Calculated properties

When CsRbPtH4 (I-4m2) (uniaxially strained by +1% along [100]) is calculated with optB88-vdW, the calculated energy gap is 2.3 eV.
When Ag2CeN2 (P-3m1) is calculated with r2SCAN+D3(BJ), the calculated energy gap is 0.0 eV.
We ran PBEsol+DMFT on HfNbCGe (P-3m1) (+1.2% biaxial strain in the (11-20) plane) and found that its calculated energy gap is 0.0 eV.
We ran HSE on barium zincate (P3121) and found that its calculated energy gap is 4.0 eV.
When Ca2ZnO3 (P-3m1) is calculated with mBEEF, the calculated energy gap is 3.7 eV.
When C9H5N (P-1) (at 1 GPa) is calculated with r2SCAN+rVV10, the calculated energy gap is 3.0 eV.
When scheelite-type calcium tungstate is calculated with vdW-DF3-opt1, the calculated energy gap is 4.1 eV.
We ran r²SCAN on Bi2TeO6 (Cmce) and found that its calculated energy gap is 2.0 eV.
We ran r2SCAN+rVV10 on MoTaS2Se2 (P-6m2) (biaxially strained by +1.6% in the (0001) plane) and found that its calculated energy gap is 0.0 eV.
When Li2TlGaSe4 (C2) is calculated with r²SCAN, the calculated energy gap is 1.7 eV.
In experiments on unstrained Ta2Si (I4/mcm), the band gap is 0 eV (metallic, no gap). When ditantalum silicide (I4/mcm) (uniaxially strained by +0.8% along [110]) is calculated with HSE, the calculated energy gap is 0.0 eV.
When NaBrF2 (R-3m) is calculated with DD-RSH-CAM, the calculated energy gap is 5.9 eV.
When unstrained HfO2 (amorphous) is measured, the band gap is 5.7 eV (electron energy loss spectroscopy). We ran WC on OII-hafnium oxide (biaxially strained by -1.5% in the (001) plane) and found that its calculated energy gap is 3.3 eV.
In experiments on U3O8 (Amm2), the band gap is 1.89 eV (film, UV-vis spectroscopy). When triuranium octoxide (Cmmm) is calculated with HSE (remark: doubtful), the calculated energy gap is 2.6 eV.
We ran GGA-PBEsol on SiSn (P4122) (+1.8% shear strain between [100] and [001]) and found that its calculated energy gap is 0.0 eV.
We ran PBEsol+DMFT on LuCuO3 (Pm-3m) and found that its calculated energy gap is 0.0 eV.